Simulation summary

* ordered BaHf0.5Zr0.5N2 (No. 99): PBEsol volume per atom 18 Å³ per atom
* Al2IrNiRu (No. 107): PBE volume per atom 14 Å³ per atom
* alpha-CsSnI3 (Pm-3m): r2SCAN volume per atom 49 Å³ per atom [experiment: CsSnI3 (Pnma): volume = 43.59 Å³/atom (300 K, diffraction)]
* AlNb6Sb (No. 200): LAK volume per atom 19 Å³ per atom
* ordered Cs0.5Rb0.5SrCl3 (No. 38), under biaxial strain of +0.5% in the (001) plane: r2SCAN volume per atom 33 Å³ per atom
* ordered Cd0.8Hg0.2Se (No. 119), under biaxial strain of +1% in the (100) plane: CHGNet 0.3.0 (machine-learned potential) volume per atom 30 Å³ per atom
* L10 MnPd (P4/mmm): PBE (remark: not the ground state) volume per atom 15 Å³ per atom [experiment: volume = 14.84 Å³/atom (diffraction)]
* CuInO (No. 67): MACE-MPA-0 (machine-learned potential) volume per atom 18 Å³ per atom
* AlAgTe2O8 (No. 13): PET-MAD-S 1.6 (machine-learned potential) volume per atom 12 Å³ per atom
* ordered Cs0.5Rb0.5ScSe2 (No. 12): SevenNet-0 (machine-learned potential) volume per atom 29 Å³ per atom
* ordered Ga0.875Al0.125P0.375As0.625 (No. 8), under biaxial strain of +0.8% in the (001) plane: PET-OMAD-S+D3(BJ) (machine-learned potential) volume per atom 21 Å³ per atom
* AlB7N8 (No. 187), at a pressure of 1 GPa: PBE+D3 volume per atom 10 Å³ per atom
* Nb3TaCN3 (No. 25), +0.5% uniaxial strain parallel to [001]: PBE volume per atom 11 Å³ per atom
* WO3 (P4/nmm): PBEsol volume per atom 14 Å³ per atom [experiment: volume = 13.83 Å³/atom (diffraction)]
* TiMo2 (Fmmm), +1% biaxial strain in the (010) plane: PBE volume per atom 16 Å³ per atom
* spinel magnesium gallate (No. 227): GFN1-xTB (tight binding) volume per atom 11 Å³ per atom
* CuAuZn2Ge2 (R3m): PBE volume per atom 18 Å³ per atom
* La3Hg (P63/mmc): PBEsol volume per atom 30 Å³ per atom
* In2AgKSe4 (No. 82): PBE volume per atom 32 Å³ per atom
* CuZn (R-3m): PBE volume per atom 13 Å³ per atom [experiment: CuZn (Pm-3m): volume = 12.77 Å³/atom (diffraction)]
* ε-SnAg3 (No. 59), under biaxial strain of +2.4% in the (001) plane: PBEsol volume per atom 19 Å³ per atom [experiment: unstrained SnAg3 (Pmmn): volume = 18.49 Å³/atom (diffraction)]
* ordered In0.2Ga0.6Al0.2Sb (No. 160), under biaxial strain of -1% in the (0001) plane: PBE volume per atom 31 Å³ per atom
* Ta2AlLaS8 (No. 8), under biaxial strain of -3% in the (001) plane: PET-OMat-S (machine-learned potential) volume per atom 23 Å³ per atom
* GeSiO3 (Amm2): MACE-MPA-0 (machine-learned potential) volume per atom 13 Å³ per atom
* Mg6N2PSb (No. 123): r2SCAN+D4 volume per atom 15 Å³ per atom
* SnCu4N4 (No. 215): r2SCAN+D3(BJ) volume per atom 12 Å³ per atom
* HfZrNb2Se8 (Pmm2), at 7.5 GPa: LDA volume per atom 20 Å³ per atom
* BiCd2 (No. 191): PBE volume per atom 27 Å³ per atom
* ZnPtLi2 (No. 123): SevenNet-l3i5 (machine-learned potential) volume per atom 15 Å³ per atom
* NiPtCo3Fe5 (No. 38), under biaxial strain of -1% in the (001) plane: PET-OMat-S (machine-learned potential) volume per atom 12 Å³ per atom
* Ni3PdGeSi (No. 156): r2SCAN volume per atom 12 Å³ per atom
* NaBiTi2O6 (sodium bismuth titanate) (No. 12): PBE volume per atom 16 Å³ per atom